Relaxed structures from a DFT study of Ir on Y's site in YOF (R-3m)

They can include metastable forms and reference structures, such as a clean host or a free molecule. Learned potentials proposed many of the starting structures, and made any amorphous part.

A periodic cell (F22IrO22Y21, charge +3, atomic moments summing to 0.9 μB), relaxed in HSE06 with forces of up to 0.15 eV/Å left:
66
Lattice="7.5924 -6.5752 0 -7.5924 -2.1917 6.2998 -1.8981 -7.6711 -6.2998" pbc="T T T"
F -0.069 -8.768 -5.56
Y 3.719 -13.115 -4.761
Y -1.892 -9.897 -4.646
Y 1.863 -9.873 -4.505
O 2.033 -14.157 -3.866
O 3.799 -11.127 -3.904
O -0.067 -10.914 -3.855
O -1.965 -7.613 -3.933
O 1.806 -7.625 -3.937
O 5.698 -9.753 -2.369
O -0.015 -13.204 -2.259
O 1.994 -9.864 -2.313
O -1.827 -9.445 -2.183
O -0.31 -6.838 -2.175
Ir -1.924 -7.649 -1.982
O -3.454 -6.773 -1.968
Y -3.942 -11.022 -1.661
Y 3.881 -10.834 -1.681
Y -5.784 -7.784 -1.665
Y 1.977 -7.732 -1.67
Y -0.019 -4.274 -1.696
Y 0.155 -11.011 -1.646
F -1.928 -11.852 -0.865
F 1.743 -5.548 -0.891
F 2.063 -12.12 -0.85
F -5.746 -12.038 -0.664
F -7.595 -8.811 -0.664
F 3.82 -8.761 -0.676
F -0.009 -2.189 -0.7
F -4.052 -8.976 -0.592
F -1.847 -5.154 -0.613
F 0.35 -8.981 -0.542
F -1.845 -7.688 0.085
F -1.902 -14.193 0.604
F 0.033 -11.225 0.694
F -5.773 -7.616 0.699
F 5.731 -7.649 0.668
F 3.673 -4.398 0.666
F 0.117 -4.322 0.734
F -3.835 -11.113 0.817
F 2.052 -7.533 0.77
F -3.811 -4.33 0.766
Y -7.57 -8.746 1.638
Y -1.893 -12.071 1.738
Y -3.833 -8.802 1.715
Y 0.023 -8.745 1.695
Y -1.907 -5.426 1.728
Y 3.81 -8.743 1.77
Y -5.679 -5.492 1.759
Y 1.887 -5.463 1.817
O -1.879 -9.794 2.18
O -3.747 -6.628 2.221
O -0.059 -6.564 2.24
O 1.863 -9.851 2.256
O -7.612 -6.711 2.42
O -1.807 -3.233 2.395
O -3.795 -8.798 3.986
O -0.009 -8.724 3.99
O -5.694 -5.46 3.968
O -1.97 -5.48 4.002
O -3.873 -2.228 3.966
Y -1.885 -9.797 4.479
Y -3.842 -6.604 4.496
Y -0.059 -6.549 4.507
Y -5.742 -3.288 4.51
F -1.951 -7.638 5.595

A periodic cell (F22IrO22Y21, charge +2), relaxed in HSE06:
66
Lattice="7.5924 -6.5752 0 -7.5924 -2.1917 6.2998 -1.8981 -7.6711 -6.2998" pbc="T T T"
F -0.04 -8.782 -5.59
Y 3.759 -13.14 -4.655
Y -1.891 -9.885 -4.621
Y 1.878 -9.873 -4.518
O -1.915 -7.65 -3.972
O 1.985 -14.179 -3.903
O 3.791 -11.079 -3.938
O -0.056 -10.919 -3.874
O 1.826 -7.626 -3.949
O 5.694 -9.771 -2.365
O -0.01 -13.19 -2.263
O 1.978 -9.869 -2.316
O -1.891 -9.512 -2.193
O -0.292 -6.771 -2.186
O -3.495 -6.747 -2.161
Ir -1.897 -7.671 -1.983
Y 5.701 -7.617 -1.799
Y -3.903 -10.992 -1.683
Y 0.119 -10.988 -1.664
Y 3.872 -10.893 -1.702
Y -5.731 -7.754 -1.684
Y 1.957 -7.727 -1.688
Y -0.027 -4.306 -1.695
F 1.775 -5.538 -0.861
F 2.025 -12.099 -0.833
F -1.923 -11.899 -0.823
F -5.715 -12.034 -0.675
F -7.573 -8.798 -0.667
F 3.809 -8.782 -0.686
F -0.017 -2.197 -0.696
F -4.068 -8.958 -0.584
F 0.304 -8.954 -0.565
F -1.867 -5.143 -0.596
F -1.886 -7.664 0.164
F -1.887 -14.201 0.629
F 0.027 -11.179 0.701
F 5.712 -7.662 0.679
F -5.762 -7.602 0.707
F 3.684 -4.387 0.679
F 0.114 -4.337 0.734
F -3.82 -11.08 0.803
F 2.022 -7.559 0.751
F -3.834 -4.346 0.767
Y -1.896 -12.065 1.739
Y -7.576 -8.752 1.662
Y -3.819 -8.784 1.71
Y 0.01 -8.745 1.693
Y -1.907 -5.448 1.72
Y 3.8 -8.753 1.758
Y -5.687 -5.491 1.77
Y 1.892 -5.469 1.806
O -1.881 -9.797 2.202
O 1.857 -9.848 2.266
O -3.753 -6.618 2.251
O -0.052 -6.574 2.252
O -7.604 -6.686 2.407
O -1.822 -3.253 2.369
O -3.793 -8.793 3.996
O -0.011 -8.732 4.002
O -5.692 -5.462 3.986
O -1.947 -5.479 4.006
O -3.855 -2.222 3.959
Y -3.822 -6.596 4.524
Y -0.045 -6.555 4.524
Y -5.73 -3.283 4.522
F -1.935 -7.645 5.632

A periodic cell (F22IrO22Y21, charge +1, atomic moments summing to 0.9 μB), relaxed in HSE06:
66
Lattice="7.5924 -6.5752 0 -7.5924 -2.1917 6.2998 -1.8981 -7.6711 -6.2998" pbc="T T T"
F -0.061 -8.757 -5.588
Y 3.771 -13.12 -4.588
Y -1.872 -9.908 -4.564
Y 1.885 -9.855 -4.547
O 3.782 -10.959 -4.044
O 1.973 -14.193 -3.909
O 0.018 -10.951 -3.949
O -2.004 -7.737 -3.92
O 1.824 -7.63 -3.943
O 5.699 -9.788 -2.378
O -0.021 -13.171 -2.282
O -5.726 -9.887 -2.297
O 1.958 -9.872 -2.325
O -1.743 -9.731 -2.207
O -0.365 -6.792 -2.247
O -3.552 -6.493 -2.227
Ir -2.037 -7.755 -1.907
Y 5.693 -7.638 -1.763
Y -3.822 -10.979 -1.726
Y 0.085 -10.953 -1.695
Y 3.861 -10.896 -1.724
Y -5.717 -7.69 -1.709
Y 1.886 -7.728 -1.7
Y -0.055 -4.368 -1.717
F -3.781 -8.749 -0.951
F 1.758 -5.557 -0.855
F -5.703 -12.053 -0.668
F 1.961 -12.087 -0.746
F -1.937 -12.029 -0.713
F -7.577 -8.765 -0.668
F 3.793 -8.766 -0.686
F -0.022 -2.235 -0.68
F 0.319 -8.935 -0.526
F -1.872 -5.086 -0.547
F -1.914 -7.646 0.279
F -1.896 -14.292 0.698
F 0.01 -11.118 0.726
F -3.841 -10.879 0.685
F -5.659 -7.704 0.673
F 5.694 -7.659 0.675
F 3.701 -4.432 0.653
F 2.018 -7.57 0.767
F 0.118 -4.374 0.759
F -3.854 -4.343 0.771
Y -1.893 -12.046 1.719
Y -7.637 -8.797 1.733
Y 0.012 -8.764 1.716
Y -1.902 -5.467 1.712
Y -3.817 -8.765 1.752
Y 3.806 -8.753 1.769
Y -5.69 -5.49 1.763
Y 1.897 -5.478 1.79
O -1.892 -9.8 2.231
O 1.871 -9.852 2.296
O -3.763 -6.6 2.271
O -0.05 -6.599 2.275
O -1.84 -3.266 2.343
O -7.584 -6.682 2.359
O -3.803 -8.784 3.993
O -0.008 -8.76 4.025
O -5.7 -5.478 3.995
O -1.928 -5.474 4.001
Y -3.815 -6.585 4.541
Y -0.033 -6.575 4.543
Y -5.718 -3.294 4.544
F -1.922 -7.645 5.622

A periodic cell (F22IrO22Y21, atomic moments summing to 1.9 μB), relaxed in HSE06 with forces of up to 0.20 eV/Å left:
66
Lattice="7.5924 -6.5752 0 -7.5924 -2.1917 6.2998 -1.8981 -7.6711 -6.2998" pbc="T T T"
F -0.027 -8.773 -5.615
Y -1.906 -9.931 -4.657
Y 3.717 -13.108 -4.513
Y 1.886 -9.845 -4.529
O -0.02 -10.966 -3.967
O 3.79 -10.912 -4.025
O -1.907 -7.654 -4.011
O 1.891 -7.636 -4.009
O -4.011 -6.456 -2.373
O 0.012 -13.164 -2.279
O 1.914 -9.855 -2.265
O -1.918 -9.829 -2.289
O 5.693 -9.825 -2.319
Ir -1.156 -8.106 -2.272
O -0.034 -6.588 -2.291
Y -5.644 -7.681 -1.755
Y 0.077 -11.032 -1.723
Y 3.825 -11.006 -1.732
Y -3.873 -10.944 -1.714
Y 1.993 -7.686 -1.744
Y 5.675 -7.644 -1.747
Y -0.066 -4.348 -1.723
F -5.719 -12.034 -0.679
F -1.899 -12.018 -0.737
F -7.597 -8.78 -0.681
F 3.814 -8.727 -0.678
F 1.865 -5.51 -0.735
F -0.031 -2.192 -0.686
F 1.854 -12.021 -0.627
F -3.975 -8.863 -0.626
F -0.08 -8.751 -0.626
F -1.896 -5.27 -0.602
F -1.904 -14.259 0.683
F -3.8 -10.989 0.7
F -0.04 -10.955 0.701
F 1.85 -7.688 0.654
F -5.737 -7.621 0.695
F 5.735 -7.645 0.705
F -3.85 -4.351 0.731
F 0.062 -4.364 0.694
F 3.747 -4.363 0.703
F -1.925 -7.634 0.878
Y -7.538 -8.725 1.624
Y -1.926 -12.034 1.746
Y 3.771 -8.778 1.735
Y -3.773 -8.728 1.688
Y -1.933 -5.496 1.722
Y -0.057 -8.728 1.764
Y -5.729 -5.453 1.765
Y 1.892 -5.496 1.754
O 3.752 -6.618 2.25
O -1.919 -9.861 2.306
O 1.845 -9.843 2.301
O -7.614 -6.61 2.316
O -3.856 -6.541 2.32
O 0 -6.536 2.323
O -1.87 -3.27 2.301
O -3.797 -8.753 3.991
O -0.03 -8.74 4.022
O -5.744 -5.459 4.028
O -1.936 -5.461 4.011
O -3.831 -2.225 3.966
Y -5.721 -3.271 4.536
Y -3.826 -6.56 4.557
Y -0.034 -6.547 4.56
F -1.939 -7.643 5.61

A periodic cell (F22IrO22Y21, charge -1, atomic moments summing to 1 μB), relaxed in HSE06 with forces of up to 0.13 eV/Å left:
66
Lattice="7.5924 -6.5752 0 -7.5924 -2.1917 6.2998 -1.8981 -7.6711 -6.2998" pbc="T T T"
F -0.003 -8.785 -5.623
Y -1.887 -9.888 -4.591
Y 3.738 -13.122 -4.511
Y 1.895 -9.847 -4.534
O -1.936 -7.639 -4.083
O 0.022 -10.986 -3.993
O 3.8 -10.915 -4.024
O 1.928 -7.659 -4.028
O -4.029 -6.452 -2.368
O 0.008 -13.162 -2.283
O -1.917 -9.926 -2.322
O 1.925 -9.864 -2.268
O 5.692 -9.827 -2.314
Ir -1.115 -8.125 -2.317
O 0.047 -6.53 -2.32
Y 1.954 -7.679 -1.764
Y 0.051 -11 -1.746
Y 3.822 -11.004 -1.734
Y -3.837 -10.929 -1.734
Y -5.657 -7.68 -1.747
Y 5.674 -7.652 -1.743
Y -0.059 -4.37 -1.724
F -5.706 -12.042 -0.689
F -1.889 -12.048 -0.716
F -7.602 -8.785 -0.678
F 3.798 -8.732 -0.687
F 1.902 -5.49 -0.7
F -0.024 -2.183 -0.686
F 1.835 -12.024 -0.624
F -3.978 -8.855 -0.626
F -0.063 -8.752 -0.627
F -1.899 -5.272 -0.598
F -1.902 -14.236 0.673
F -3.78 -10.992 0.682
F -0.042 -10.936 0.698
F 1.852 -7.689 0.657
F 5.696 -7.665 0.683
F -5.744 -7.628 0.711
F -3.866 -4.356 0.716
F 0.059 -4.356 0.706
F 3.785 -4.369 0.693
F -1.924 -7.635 0.885
Y -1.919 -12.038 1.74
Y -7.566 -8.757 1.698
Y 3.77 -8.778 1.73
Y -3.777 -8.729 1.688
Y -1.924 -5.488 1.718
Y 1.899 -5.492 1.748
Y -0.056 -8.729 1.755
Y -5.738 -5.46 1.76
O -1.919 -9.861 2.308
O 1.845 -9.849 2.302
O -7.621 -6.575 2.304
O 3.752 -6.62 2.254
O -3.851 -6.535 2.316
O 0.006 -6.538 2.318
O -1.903 -3.277 2.278
O -3.797 -8.749 3.992
O -0.028 -8.744 4.015
O -5.734 -5.464 4.028
O -1.921 -5.463 4.007
O -3.83 -2.222 3.967
Y -5.719 -3.273 4.543
Y -3.816 -6.561 4.555
Y -0.02 -6.55 4.564
F -1.924 -7.65 5.603

A periodic cell (F22IrO22Y21, charge -2), relaxed in HSE06 with forces of up to 0.24 eV/Å left:
66
Lattice="7.5924 -6.5752 0 -7.5924 -2.1917 6.2998 -1.8981 -7.6711 -6.2998" pbc="T T T"
F 0.006 -8.784 -5.643
Y 3.763 -13.137 -4.486
Y -1.877 -9.868 -4.542
Y 1.888 -9.844 -4.528
O -1.926 -7.658 -4.075
O 0.038 -11.006 -4.024
O 3.809 -10.922 -4.024
Ir -0.986 -8.202 -2.357
O -4.046 -6.445 -2.353
O -0.006 -13.156 -2.289
O -1.96 -10.007 -2.314
O 1.95 -9.876 -2.284
O 5.677 -9.815 -2.308
O 0.086 -6.452 -2.308
Y 0.017 -10.94 -1.776
Y 1.882 -7.681 -1.79
Y 3.812 -10.997 -1.733
Y -3.842 -10.924 -1.743
Y -5.677 -7.667 -1.737
Y 5.653 -7.648 -1.734
Y -0.064 -4.364 -1.723
F -5.716 -12.053 -0.688
F -1.89 -12.083 -0.682
F -7.611 -8.777 -0.677
F 3.783 -8.727 -0.677
F 1.92 -5.461 -0.664
F -0.032 -2.17 -0.677
F 1.808 -12.016 -0.62
F -4.003 -8.852 -0.616
F 0.003 -8.778 -0.606
F -1.913 -5.256 -0.587
F -1.909 -14.256 0.686
F -3.777 -10.997 0.672
F -0.06 -10.924 0.71
F 1.854 -7.67 0.675
F 5.68 -7.657 0.685
F -5.756 -7.615 0.723
F -3.893 -4.357 0.71
F 0.044 -4.361 0.72
F 3.816 -4.378 0.697
F -1.921 -7.634 0.876
Y -1.922 -12.037 1.739
Y 3.763 -8.774 1.731
Y -3.787 -8.723 1.691
Y -1.925 -5.476 1.718
Y 1.9 -5.491 1.749
Y -7.587 -8.78 1.755
Y -0.064 -8.729 1.759
Y -5.755 -5.458 1.757
O -5.639 -9.849 2.247
O -1.931 -9.853 2.313
O 1.834 -9.843 2.303
O 3.753 -6.619 2.266
O -7.636 -6.545 2.297
O -3.852 -6.528 2.312
O -0.003 -6.543 2.322
O -1.94 -3.283 2.264
O -3.811 -8.739 3.993
O -0.037 -8.743 4.018
O -5.734 -5.456 4.026
O -1.923 -5.468 4.008
O -3.851 -2.216 3.973
Y -3.825 -6.563 4.557
Y -0.017 -6.542 4.572
Y -5.73 -3.271 4.553
F -1.922 -7.653 5.598

A periodic cell (F22IrO22Y21, charge +4, atomic moments summing to 1.8 μB), relaxed in DD-RSH-CAM with forces of up to 0.18 eV/Å left:
66
Lattice="7.5924 -6.5752 0 -7.5924 -2.1917 6.2998 -1.8981 -7.6711 -6.2998" pbc="T T T"
F -0.044 -8.76 -5.499
Y 3.691 -13.105 -4.8
Y 1.839 -9.863 -4.484
O 3.814 -11.147 -3.885
O -1.954 -7.616 -3.861
O 1.769 -7.61 -3.891
O 2.049 -14.159 -3.847
O -0.117 -10.907 -3.829
O 5.72 -9.724 -2.379
O 2.002 -9.873 -2.311
O 0.005 -13.224 -2.25
O -1.882 -9.37 -2.01
O -0.368 -6.815 -2.039
Ir -1.894 -7.643 -1.933
O -3.422 -6.81 -1.913
Y 3.904 -10.798 -1.683
Y -5.791 -7.819 -1.665
Y 2.037 -7.743 -1.653
Y -0.013 -4.222 -1.712
Y -3.99 -11.074 -1.634
Y 0.212 -11.064 -1.625
F -1.917 -11.791 -0.932
F 1.73 -5.566 -0.937
F 2.131 -12.121 -0.824
F -5.776 -12.096 -0.687
F -7.608 -8.836 -0.694
F 3.857 -8.745 -0.689
F -1.853 -5.137 -0.674
F 0.018 -2.112 -0.71
F -4.068 -9.036 -0.573
F 0.343 -8.933 -0.573
F -1.841 -7.629 0.101
F -1.925 -14.21 0.579
F 0.027 -11.28 0.649
F -5.783 -7.661 0.691
F 5.742 -7.623 0.692
F 3.667 -4.451 0.697
F 0.091 -4.306 0.663
F -3.886 -11.15 0.818
F 2.045 -7.552 0.799
F -3.737 -4.286 0.81
Y -7.557 -8.743 1.56
Y 0.002 -2.247 1.571
Y -1.9 -12.076 1.739
Y -3.848 -8.807 1.721
Y 0.038 -8.725 1.684
Y -5.673 -5.493 1.74
Y -1.909 -5.404 1.738
Y 3.827 -8.736 1.774
Y 1.884 -5.468 1.829
O 1.861 -9.865 2.235
O -1.876 -9.79 2.157
O -3.76 -6.621 2.205
O -0.054 -6.53 2.236
O -7.641 -6.76 2.423
O -1.757 -3.205 2.435
O -0.007 -8.705 3.946
O -5.71 -5.461 3.938
O -3.789 -8.798 3.963
O -1.986 -5.499 3.989
O -3.878 -2.239 3.957
Y -1.874 -9.772 4.442
Y -3.86 -6.61 4.475
Y -0.066 -6.55 4.487
Y -5.747 -3.289 4.462
F -1.972 -7.676 5.574

A periodic cell (F22IrO22Y21, charge +3, atomic moments summing to 0.9 μB), relaxed in DD-RSH-CAM with forces of up to 0.28 eV/Å left:
66
Lattice="7.5924 -6.5752 0 -7.5924 -2.1917 6.2998 -1.8981 -7.6711 -6.2998" pbc="T T T"
F -0.04 -8.763 -5.494
Y 3.713 -13.117 -4.781
Y -1.891 -9.888 -4.64
Y 1.857 -9.865 -4.494
O 3.811 -11.139 -3.891
O -1.958 -7.585 -3.923
O 1.809 -7.621 -3.913
O 2.042 -14.157 -3.845
O -0.069 -10.925 -3.848
O 5.713 -9.734 -2.371
O 1.991 -9.859 -2.312
O -0.011 -13.199 -2.238
O -1.821 -9.405 -2.208
O -0.295 -6.834 -2.163
Ir -1.902 -7.623 -1.976
O -3.435 -6.796 -1.907
Y -3.96 -11.036 -1.665
Y 3.889 -10.81 -1.68
Y -5.794 -7.798 -1.654
Y 1.979 -7.728 -1.669
Y -0.013 -4.258 -1.71
Y 0.159 -11.007 -1.637
F -1.964 -11.826 -0.877
F 1.752 -5.567 -0.922
F 2.108 -12.109 -0.825
F -5.764 -12.087 -0.693
F -7.607 -8.831 -0.682
F 3.841 -8.744 -0.686
F -1.842 -5.134 -0.673
F 0.019 -2.128 -0.699
F -4.069 -9.032 -0.576
F 0.371 -9.015 -0.498
F -1.812 -7.638 0.094
F -1.927 -14.197 0.585
F 0.004 -11.287 0.662
F -5.781 -7.658 0.697
F 5.732 -7.627 0.695
F 3.68 -4.451 0.693
F 0.112 -4.325 0.729
F -3.88 -11.143 0.815
F 2.038 -7.547 0.805
F -3.773 -4.33 0.758
Y -7.567 -8.75 1.638
Y -1.902 -12.07 1.735
Y -3.845 -8.809 1.718
Y 0.021 -8.72 1.7
Y -5.685 -5.494 1.738
Y -1.908 -5.415 1.718
Y 3.816 -8.738 1.772
Y 1.895 -5.457 1.833
O 1.859 -9.863 2.25
O -1.88 -9.789 2.175
O -3.761 -6.621 2.211
O -0.054 -6.536 2.254
O -7.625 -6.714 2.408
O -1.803 -3.224 2.401
O -5.704 -5.464 3.947
O -3.798 -8.798 3.968
O -0.016 -8.708 3.969
O -1.978 -5.49 3.983
O -3.88 -2.227 3.96
Y -1.886 -9.783 4.464
Y -3.851 -6.607 4.481
Y -0.062 -6.54 4.508
Y -5.751 -3.285 4.486
F -1.976 -7.676 5.585

A periodic cell (F22IrO22Y21, charge +2), relaxed in DD-RSH-CAM with forces of up to 0.17 eV/Å left:
66
Lattice="7.5924 -6.5752 0 -7.5924 -2.1917 6.2998 -1.8981 -7.6711 -6.2998" pbc="T T T"
F -0.022 -8.773 -5.509
Y 3.752 -13.138 -4.647
Y -1.894 -9.882 -4.618
Y 1.871 -9.872 -4.493
O -1.915 -7.634 -3.969
O 1.991 -14.186 -3.881
O 3.817 -11.078 -3.905
O -0.078 -10.927 -3.851
O 1.827 -7.622 -3.928
O 5.719 -9.753 -2.362
O -0.015 -13.201 -2.255
O 1.98 -9.854 -2.309
O -1.895 -9.473 -2.195
O -0.284 -6.745 -2.209
O -3.487 -6.758 -2.144
Ir -1.883 -7.645 -1.991
Y 5.695 -7.61 -1.805
Y -3.922 -11.015 -1.679
Y 0.124 -10.983 -1.654
Y 3.883 -10.876 -1.698
Y -5.741 -7.772 -1.678
Y 1.964 -7.712 -1.687
Y -0.022 -4.3 -1.715
F 2.015 -12.076 -0.854
F -1.913 -11.914 -0.816
F 1.83 -5.506 -0.824
F -5.754 -12.089 -0.698
F -7.603 -8.83 -0.69
F 3.841 -8.754 -0.687
F -1.857 -5.131 -0.66
F 0.019 -2.153 -0.68
F -4.106 -9.005 -0.568
F 0.327 -8.898 -0.576
F -1.863 -7.614 0.124
F -1.927 -14.211 0.596
F 0.066 -11.124 0.702
F -5.782 -7.645 0.701
F 5.723 -7.633 0.701
F -3.815 -4.366 0.729
F 0.105 -4.364 0.72
F -3.859 -11.132 0.787
F 2.026 -7.569 0.801
F 3.723 -4.369 0.791
Y -1.899 -12.068 1.737
Y -7.58 -8.763 1.657
Y -3.833 -8.793 1.711
Y 0.024 -8.754 1.694
Y -1.9 -5.452 1.702
Y 3.807 -8.752 1.766
Y -5.688 -5.495 1.755
Y 1.895 -5.47 1.824
O -1.894 -9.8 2.186
O -3.76 -6.618 2.237
O 1.875 -9.862 2.278
O -0.055 -6.58 2.258
O -7.62 -6.678 2.37
O -1.824 -3.262 2.363
O -3.799 -8.79 3.977
O -0.021 -8.744 3.983
O -5.709 -5.481 3.961
O -1.953 -5.488 3.991
O -3.855 -2.233 3.962
Y -3.828 -6.601 4.509
Y -0.051 -6.564 4.518
Y -5.737 -3.295 4.508
F -1.993 -7.68 5.619

A periodic cell (F22IrO22Y21, charge +1, atomic moments summing to 1 μB), relaxed in DD-RSH-CAM with forces of up to 0.13 eV/Å left:
66
Lattice="7.5924 -6.5752 0 -7.5924 -2.1917 6.2998 -1.8981 -7.6711 -6.2998" pbc="T T T"
F -0.023 -8.753 -5.504
Y 3.771 -13.127 -4.584
Y -1.855 -9.907 -4.547
Y 1.895 -9.859 -4.527
O 3.807 -10.962 -4.038
O 1.978 -14.193 -3.878
O 0.043 -10.954 -3.923
O -2.014 -7.741 -3.917
O 1.831 -7.628 -3.919
O 5.719 -9.76 -2.376
O -0.029 -13.174 -2.27
O -5.728 -9.898 -2.304
O 1.984 -9.876 -2.308
O -0.395 -6.771 -2.264
O -1.747 -9.742 -2.206
O -3.534 -6.5 -2.216
Ir -2.039 -7.756 -1.921
Y 5.687 -7.619 -1.771
Y -3.835 -10.986 -1.727
Y 0.096 -10.941 -1.69
Y 3.888 -10.893 -1.722
Y -5.728 -7.708 -1.693
Y 1.917 -7.726 -1.707
Y -0.046 -4.34 -1.731
F -3.808 -8.789 -0.927
F 1.755 -5.588 -0.919
F -5.745 -12.095 -0.69
F -1.945 -12.063 -0.692
F 1.982 -12.125 -0.723
F -7.602 -8.816 -0.691
F 3.842 -8.729 -0.697
F 0.325 -8.881 -0.559
F 0.032 -2.227 -0.618
F -1.837 -5.018 -0.544
F -1.963 -7.632 0.237
F -1.91 -14.355 0.694
F 0.041 -11.085 0.711
F -3.897 -10.927 0.691
F -5.725 -7.716 0.687
F 5.71 -7.623 0.694
F 3.699 -4.474 0.68
F -3.883 -4.303 0.714
F 2.029 -7.569 0.801
F 0.161 -4.346 0.794
Y -1.89 -12.038 1.719
Y -7.647 -8.799 1.744
Y -3.825 -8.758 1.734
Y 0.021 -8.761 1.709
Y -5.694 -5.478 1.743
Y -1.898 -5.451 1.706
Y 3.812 -8.745 1.77
Y 1.904 -5.474 1.812
O -1.9 -9.797 2.203
O -3.77 -6.578 2.243
O 1.869 -9.85 2.306
O -7.607 -6.665 2.344
O -0.06 -6.599 2.28
O -1.844 -3.268 2.341
O -3.79 -8.77 3.958
O -0.017 -8.77 4.01
O -5.711 -5.485 3.971
O -1.935 -5.479 3.991
Y -3.824 -6.586 4.521
Y -0.043 -6.583 4.54
Y -5.719 -3.299 4.537
F -1.968 -7.674 5.602

A periodic cell (F22IrO22Y21, atomic moments summing to 1.9 μB), relaxed in DD-RSH-CAM with forces of up to 0.17 eV/Å left:
66
Lattice="7.5924 -6.5752 0 -7.5924 -2.1917 6.2998 -1.8981 -7.6711 -6.2998" pbc="T T T"
F -0.006 -8.766 -5.524
Y -1.906 -9.924 -4.651
Y 3.734 -13.106 -4.518
Y 1.9 -9.841 -4.519
O -0.002 -10.977 -3.968
O 3.826 -10.89 -4.003
O -1.887 -7.666 -3.965
O 1.911 -7.636 -3.986
O -4.052 -6.43 -2.404
O 0.005 -13.176 -2.296
O -1.9 -9.853 -2.291
O 1.913 -9.849 -2.254
O 5.728 -9.81 -2.313
Ir -1.159 -8.111 -2.237
O 0 -6.611 -2.242
Y -5.653 -7.681 -1.77
Y 5.685 -7.63 -1.761
Y 0.079 -11.055 -1.729
Y 3.831 -10.995 -1.736
Y -3.882 -10.944 -1.72
Y 2.023 -7.675 -1.74
Y -0.064 -4.344 -1.723
F -5.759 -12.069 -0.701
F -1.894 -12.096 -0.701
F 1.843 -12.029 -0.667
F -7.614 -8.825 -0.694
F 3.849 -8.723 -0.691
F 1.944 -5.472 -0.673
F 0.007 -2.108 -0.688
F -3.998 -8.836 -0.629
F -0.135 -8.781 -0.588
F -1.897 -5.251 -0.593
F 1.849 -7.672 0.646
F -1.916 -14.35 0.696
F -3.847 -10.992 0.671
F -0.036 -10.983 0.702
F -5.774 -7.655 0.697
F 5.741 -7.62 0.703
F -3.88 -4.325 0.703
F 0.034 -4.321 0.678
F 3.836 -4.333 0.718
F -1.962 -7.614 0.923
Y -7.541 -8.742 1.634
Y -1.911 -12.038 1.744
Y 3.769 -8.768 1.728
Y -3.788 -8.722 1.686
Y -1.947 -5.479 1.719
Y 1.896 -5.491 1.739
Y -0.065 -8.722 1.76
Y -5.746 -5.458 1.76
O 3.745 -6.62 2.238
O -1.928 -9.87 2.283
O 1.845 -9.846 2.304
O -7.623 -6.635 2.325
O -3.881 -6.525 2.315
O -0.001 -6.53 2.308
O -1.876 -3.259 2.305
O -3.79 -8.743 3.979
O -0.035 -8.736 3.988
O -5.763 -5.466 4.017
O -1.943 -5.456 3.996
O -3.827 -2.226 3.958
Y -0.04 -6.555 4.543
Y -3.825 -6.549 4.546
Y -5.725 -3.273 4.519
F -1.944 -7.667 5.555

A periodic cell (F22IrO22Y21, charge -1, atomic moments summing to 1 μB), relaxed in DD-RSH-CAM with forces of up to 0.17 eV/Å left:
66
Lattice="7.5924 -6.5752 0 -7.5924 -2.1917 6.2998 -1.8981 -7.6711 -6.2998" pbc="T T T"
F 0.035 -8.763 -5.56
Y -1.893 -9.886 -4.594
Y 3.764 -13.127 -4.504
Y 1.913 -9.85 -4.532
O 0.04 -10.99 -3.994
O 3.831 -10.892 -4.009
O -1.912 -7.674 -4.046
O 1.944 -7.667 -4.013
O -4.06 -6.424 -2.395
O 0.002 -13.171 -2.3
O -1.903 -9.955 -2.323
O 1.922 -9.855 -2.26
O 5.723 -9.815 -2.31
Ir -1.125 -8.137 -2.256
O 0.078 -6.555 -2.307
Y -5.665 -7.672 -1.757
Y 1.978 -7.671 -1.764
Y 5.687 -7.644 -1.753
Y 0.053 -11.02 -1.749
Y 3.824 -10.987 -1.736
Y -3.843 -10.926 -1.742
Y -0.058 -4.375 -1.732
F -5.746 -12.082 -0.704
F -1.882 -12.117 -0.695
F 1.828 -12.034 -0.658
F -7.617 -8.822 -0.698
F 3.84 -8.723 -0.691
F 1.956 -5.463 -0.664
F 0.012 -2.106 -0.684
F -3.996 -8.809 -0.606
F -0.118 -8.795 -0.57
F -1.916 -5.238 -0.583
F -3.799 -10.983 0.627
F -1.917 -14.334 0.694
F -0.038 -10.98 0.706
F -5.782 -7.659 0.706
F 1.853 -7.656 0.661
F 5.717 -7.622 0.695
F -3.906 -4.309 0.703
F 0.025 -4.325 0.691
F 3.859 -4.348 0.703
F -1.966 -7.61 0.935
Y -1.908 -12.04 1.738
Y -7.573 -8.773 1.699
Y 3.764 -8.771 1.73
Y -3.789 -8.726 1.688
Y -1.934 -5.478 1.722
Y 1.902 -5.489 1.742
Y -0.069 -8.727 1.752
Y -5.754 -5.463 1.756
O 3.748 -6.621 2.245
O -1.928 -9.87 2.291
O 1.839 -9.849 2.311
O -7.633 -6.601 2.303
O -3.875 -6.522 2.312
O 0.003 -6.535 2.31
O -1.909 -3.265 2.28
O -3.793 -8.741 3.984
O -0.028 -8.746 3.983
O -5.756 -5.475 4.017
O -1.929 -5.451 3.99
O -3.824 -2.222 3.966
Y -3.817 -6.552 4.546
Y -0.026 -6.559 4.548
Y -5.723 -3.279 4.536
F -1.903 -7.658 5.514
